DFT results

Formula	Symmetry	System	Theory	Remark	Result	expt.
ordered Ga1.5Al0.5O3	Cm	(010) in-plane biaxial strain of -2.25%, no out-of-plane cell relaxation	GFN1-xTB (tight binding)	-	E_strain 10.58 meV atom⁻¹; mean in-plane stress (negative in compression) -7.139 GPa	-
Cu1 In1 O1	Cmme	-	MACE-MPA-0 (machine-learned potential)	-	atomic volume 18 Å³ per atom	-
Ba3BVO7	P63mc	-	PBE+U	-	atomic volume 17 Å³ per atom	-
Ca2 O9 Sr1 Ti3	Amm2	-	DFT (PBEsol)	-	maximum distance from Ca to its first-shell neighbors 2.778 Å	-
niobium dioxyfluoride	Amm2	-	vdW-DF-cx	-	enthalpy of formation -2.9 eV atom⁻¹	-
Cd1 Se1 Te5 Zn5	P3m1	(11-20) in-plane biaxial strain of +2.4%, no out-of-plane cell relaxation	DFT (PBEsol)	doubtful: the gap is so narrow that the bands may be inverted	harmonic mean of the directional hole effective masses 0.194 m0	-
hafnium trisulfide	-	freestanding sheet, biaxial strain ε_∥ = +1.6%	DFT (PBEsol)	-	CBM depth below vacuum 4.9 eV	-
Al9 Gd4 In6 Zr1	R-3m	-	PBE+U	-	maximum site-projected spin moment 6.940 μB	-
ordered Al0.75Ga0.25P	P-43m	[001] axis strained uniaxially by +0.75%	DFT (PBEsol)	-	lowest Γ-point phonon frequency excluding acoustic modes (imaginary reported as negative) 113.1 1/cm; relative permittivity ε_r (electronic contribution, averaged over directions) 8.897; static refractive index n(0) averaged over directions 2.983	-
ZrTi3S8	C222	-	DFT (PBE)	-	enthalpy of formation -1.2 eV atom⁻¹	-
Pb7 Si3	R3m	-	DFT (PBEsol)	-	enthalpy of formation 0.4 eV atom⁻¹	-
BST50	Amm2	(001) biaxial strain, ε = +3%	DFT (PBEsol)	-	E_strain 22.51 meV atom⁻¹; mean in-plane stress (negative in compression) 9.499 GPa	-
As4 Cd1 In4 S1	R3m	(10-10) in-plane biaxial strain of +1.5%, no out-of-plane cell relaxation	DFT (PBEsol)	-	E_strain 4.624 meV atom⁻¹; mean in-plane stress (negative in compression) 1.821 GPa	-
Hg3 Pb2 Se1 Te4	Imm2	strained +1.2% in shear between [001] and [100]	DFT (PBEsol)	-	E_strain 0.105 meV atom⁻¹; shear component of the stress tensor 0.087 GPa	-
silver monofluoride	I4/mmm	-	rev-vdW-DF2	-	DOS within ~0.2 eV of E_F 0.308 states/eV per atom; average v_F 2.275 10⁵ m/s	-
GeO	Cmce	-	DFT-LDA	-	calculated band gap E_g 1.7 eV	-
In5 La1 Rh1	P4/mmm	-	DFT (PBEsol)	-	a-axis lattice constant 4.663 Å; c-axis length 7.556 Å; ρ 8.246 g cm⁻³; mean distance to the closest neighbouring atom 2.905 Å	a = 4.673, c = 7.59 Å (single crystal, single-crystal X-ray diffraction)
La2 Ni1 O6 Si1	P4/mmm	-	HSEsol	not the ground state	net spin moment 0.2 μB per atom	-
Ag1 S1 Te1 Y1	Pmm2	-	AM05	-	enthalpy of formation -1.1 eV atom⁻¹	-
Sn1 Te2 Zn1	P-6m2	-	rVV10	doubtful: the gap is so narrow that the bands may be inverted	harmonic mean of the directional hole effective masses 0.467 m0	-
copper(II) oxide	P42/mmc	P = 4 GPa	RPBE	-	calculated band gap E_g 0.0 eV	-
lead hafnate	Pm-3m	in the unit cell of PbRuO3	HSEsol	-	calculated E_g^dir 3.350 eV	unstrained PbHfO3 (perovskite, Pbam): band gap 3.4 eV (optical measurement)
ordered TiGe0.5Si1.5	C222	uniaxial strain ∥ [001]: +2.4%, transverse dimensions constant	DFT (PBE)	-	mean distance to the closest neighbouring atom 2.572 Å; min. Ge–1NN distance 2.580 Å; maximum distance from Ge to its first-shell neighbors 2.900 Å	-
As1 Au1 Cu2 S4	P-42m	-	WC	-	atomic volume 20 Å³ per atom	-